- Na₅H₄F (R-3m, no. 166), +0.5% biaxial strain in the (0001) plane: r2SCAN meta-GGA volume 13.3 Å^3/atom
- C₁₆H₆Cl₂N₄ (P2₁/c, no. 14), at 3 GPa: HSE06+D3(BJ) volume 9.8 Å^3/atom [observed: C16H6Cl2N4 (P21/c) at ambient pressure: volume 11.69 Å³/atom (296 K, diffraction)]
- Ag₃ZnCu₂Lu₆ (I4mm, no. 107): r2SCAN meta-GGA bulk modulus K 81 GPa
- CsRb2CdF5 (Immm), -0.75% biaxial strain in the (100) plane: DFT (PBEsol) average electron effective mass 0.49 m_0
- Zr4TlCdC2 (P-6m2): rSCAN (remark: doubtful: it includes the strain energy of another functional's geometry) formation energy per atom -0.74 eV atom⁻¹
- In5GaP6 (C2/m): GAM volume 22.3 Å^3/atom
- Cs2UO4 (I4/mmm), +1.5% biaxial strain in the (001) plane: r2SCAN meta-GGA static dielectric constant ε0 13.6
- Sn₂InAu₂Ag (P-4m2, no. 115): SevenNet-0 (machine-learned potential) (remark: without LO-TO splitting) top zone-centre optical mode 125 cm^-1